Simulation summary

rhombohedral cesium trichlorogermanate by WC => atomic volume 29 Å^3/atom
monoclinic BBrClI (space group P21/m, monoclinic), under 2 GPa by DFT-LDA => atomic volume 25 Å^3/atom
CdZn3S2Te2 (space group R3m) by DFT (r2SCAN) => atomic volume 25 Å^3/atom
monoclinic nickel phosphorus triselenide (NiPSe3) (space group C2/m, monoclinic), +1.2% (001) biaxial strain by r2SCAN+rVV10 (remark: not the ground state) => atomic volume 22 Å^3/atom
trigonal As3B3GaP (space group P3m1, trigonal) by MS1 => atomic volume 15 Å^3/atom
tetragonal PbSi3 (space group P-4m2, tetragonal) by DFT-LDA => atomic volume 24 Å^3/atom
orthorhombic Ba6Cd2In3Na (space group Immm, orthorhombic) by PET-OMAD-S (machine-learned potential) => atomic volume 38 Å^3/atom
rhombohedral barium monosulfide (BaS) (space group R3m, rhombohedral) by hybrid DFT (HSE06) => atomic volume 33 Å^3/atom [experiment: BaS (Fm-3m): volume = 32.58 Å³/atom (diffraction)]
cubic Ag2ScZn (space group Fm-3m, cubic) by optB88-vdW => atomic volume 18 Å^3/atom
orthorhombic B4ScY (space group Immm, orthorhombic) by mBEEF => atomic volume 11 Å^3/atom
rhombohedral CsLiS (space group R-3m, rhombohedral) by hybrid DFT (HSE06) => atomic volume 32 Å^3/atom
tetragonal plumbic oxide (PbO2) (space group I4/m, tetragonal) by DFT (r2SCAN) => atomic volume 18 Å^3/atom [experiment: PbO2 (P42/mnm): volume = 13.88 Å³/atom (diffraction)]
AuAg (space group P4/nmm) by rev-vdW-DF2 => atomic volume 17 Å^3/atom
ScCl3 (space group Pm-3m) by DFT-LDA => atomic volume 29 Å^3/atom [experiment: ScCl3 (R-3): volume = 26.11 Å³/atom (293 K, diffraction)]
SrSnSSe (space group Pmm2) by WC => atomic volume 27 Å^3/atom
monoclinic CaOS3Y2 (space group Cm, monoclinic) by DFT (PBEsol) => atomic volume 22 Å^3/atom
hexagonal Ge2Pt3Sn (space group P6/mmm, hexagonal) by MS0 => atomic volume 18 Å^3/atom
LaLi5F8 (space group I-4m2) by DFT (PBEsol) => atomic volume 11 Å^3/atom
orthorhombic Hf2N2Se (space group Immm, orthorhombic) by DFT (r2SCAN) => atomic volume 17 Å^3/atom
triclinic In2P2S2Se3Te3 (space group P1, triclinic) by DFT (PBEsol) => atomic volume 29 Å^3/atom
Rb2Mg2PBi (space group P4mm) by PET-MAD-S 1.6 (machine-learned potential) => atomic volume 31 Å^3/atom
orthorhombic Ge3SeTe2 (space group Immm, orthorhombic) by PET-OMAD-S (machine-learned potential) => atomic volume 24 Å^3/atom
tetragonal Al3Ga2InP6 (space group P-4m2, tetragonal), under 1.5 GPa by PBEsol+D3 => atomic volume 21 Å^3/atom
orthorhombic BaMg2O3 (space group Immm, orthorhombic), under 2 GPa by DFT (PBEsol) => atomic volume 13 Å^3/atom